Calculated properties

LDA predicts that monoclinic ZnC2N2S2 (C2/c) has a computed lowest direct bandgap of 2.367 eV.
HSEsol gives cubic BeMg3S4 (beryllium magnesium sulfide) (P-43m) a computed lowest direct bandgap of 4.550 eV and a hole effective mass (harmonic mean over directions) of 0.699 mₑ.
HSE06 gives Ba2Zn2AsSbF2 (P4mm) a computed lowest direct bandgap of 0.520 eV.
mBJ gives monoclinic SbGa3S4Te2 (Cm) a computed lowest direct bandgap of 1.351 eV.
HSE06 gives Pb3SeO6 (R-3) (on the lattice of Ba3SeO6) a computed lowest direct bandgap of 2.678 eV and a hole effective mass (harmonic mean over directions) of 0.894 mₑ.
rVV10 gives C14H12Ag2F6N4O4 (P-1) a computed lowest direct bandgap of 2.816 eV.
r2SCAN+D3(BJ) predicts that trigonal Sn2S3Se (P3m1) (+2% biaxial strain in the (0001) plane) has a computed lowest direct bandgap of 1.474 eV.
When unstrained Ba2YNbO6 (Fm-3m) is measured, the band gap is 3.8 eV (powder, diffuse reflectance). PBEsol predicts that Ba2YNbO6 (Fm-3m) (+2.4% biaxial strain in the (001) plane) has a computed lowest direct bandgap of 2.877 eV.
HSE06 predicts that cubic AgBC4N4 (P-43m) (+1.6% uniaxial strain along [001], other dimensions held) has a computed lowest direct bandgap of 6.202 eV, a ΔE vs. the undeformed cell of 0.315 meV per atom and a uniaxial stress (+ tensile, − compressive) of 0.542 GPa.
DD-PBE0 gives cubic Cs2PdF6 (cesium palladium fluoride) (Fm-3m) (on the lattice of Fr2PdF6) a computed lowest direct bandgap of 8.140 eV.
MVS predicts that 4H-Ge (P6_3/mmc) has a computed lowest direct bandgap of 0.960 eV.
HSE06 gives triclinic In4Ag4S6TeSe (P1) a computed lowest direct bandgap of 1.294 eV.
HSE06 predicts that trigonal Ca3OTe2 (P-3m1) has a computed lowest direct bandgap of 1.893 eV and a hole effective mass (harmonic mean over directions) of 0.355 mₑ.
When MgBi2O6 (trirutile, P42/mnm) is measured, the band gap is 1.66 eV (powder, UV-Vis diffuse reflectance). HSE06 predicts that orthorhombic MgBi2O6 (magnesium bismuth oxide) (Cmmm) has a computed lowest direct bandgap of 0.278 eV.
HSE06 predicts that orthorhombic AlGa4As2Sb3 (Imm2) (+2% biaxial strain in the (100) plane, other dimensions held) has a computed lowest direct bandgap of 0.534 eV, a ΔE vs. the undeformed cell of 9.165 meV per atom and an average in-plane stress (σxx + σyy)/2 (tensile > 0) of 2.759 GPa.
HSE06 gives Ga5AlSb3As3 (P3m1) a computed lowest direct bandgap of 0.264 eV.
HSE06+D3 gives trigonal AlPSiS (P3m1) a computed lowest direct bandgap of 2.865 eV, a Hill-averaged shear modulus GH of 19.75 GPa, a VRH-averaged elastic modulus E of 49.47 GPa, a C11 of 145.2 GPa, a C12 of 30.75 GPa and a C13 of 7.37 GPa.
HSE06 predicts that pyrite-type GeN2 (Pa-3) (-3% uniaxial strain along [111]) has a computed lowest direct bandgap of 4.823 eV, a median ħω of optical transitions of 10.61 eV, a ΔE vs. the undeformed cell of 16.07 meV per atom and a uniaxial stress (+ tensile, − compressive) of -20.12 GPa.
HSE06+D3(BJ) predicts that triclinic C8H6N2O2Se4 (P-1) (+1.6% biaxial strain in the (100) plane, other dimensions held) has a computed lowest direct bandgap of 1.424 eV and a hole effective mass (harmonic mean over directions) of 0.574 mₑ.
vdW-DF-C09 predicts that orthorhombic Al2Sc2B3N7 (Imm2) (on the lattice of Ga2Al2B3N7) has a computed lowest direct bandgap of 1.237 eV.
HSE06 predicts that tetragonal LiAsO2 (P4/nmm) has a computed lowest direct bandgap of 1.894 eV.
GLLB-SC gives C2H6N10O2 (P-1) (at 2 GPa) a computed lowest direct bandgap of 4.750 eV.
DD-r2SCANH gives monoclinic C3BrN (P2_1/m) (at 8 GPa) a computed lowest direct bandgap of 4.510 eV.
evGW0@r2SCAN gives SnC2N2Se2 (P-1) a computed lowest direct bandgap of 3.703 eV.
In the lab, AgInS2 (I-42d) at ambient pressure shows a band gap of 1.87 eV (300 K). HSE06 predicts that rhombohedral AgInS2 (silver indium sulfide) (R-3m) (at 16 GPa) has a computed lowest direct bandgap of 0.732 eV.
HSE06 predicts that tetragonal ZrSiS4 (I4_1/amd) (at 2 GPa) has a computed lowest direct bandgap of 2.769 eV.
In the lab, SnSr2O4 (Cmce) at ambient pressure shows an optical gap of 4.6 eV (roughly, at an unstated temperature, by optical absorption). MVS predicts that Ruddlesden-Popper SnSr2O4 (I4/mmm) (at 3 GPa) has a computed lowest direct bandgap of 4.671 eV.
LDA predicts that PdO2F2 (P-1) has a computed lowest direct bandgap of 0.972 eV.
PBEsol predicts that Ge4SnSe2Te3 (R-3m) (remark: doubtful: the gap is so narrow that the bands may be crossed or inverted) has a computed lowest direct bandgap of 0.056 eV.
M06-2X predicts that orthorhombic C2Cl4N3P (Cmcm) (+1% biaxial strain in the (001) plane, other dimensions held) has a computed lowest direct bandgap of 7.616 eV.
HSE06 predicts that rhombohedral Cd2GaBiO6 (cadmium gallium bismuth oxide) (R3) (on the lattice of Mg2GaBiO6) has a computed lowest direct bandgap of 2.277 eV.
HSEsol+SOC gives monoclinic Pb5SO8 (P2_1/c) (-1% biaxial strain in the (001) plane) a computed lowest direct bandgap of 3.142 eV.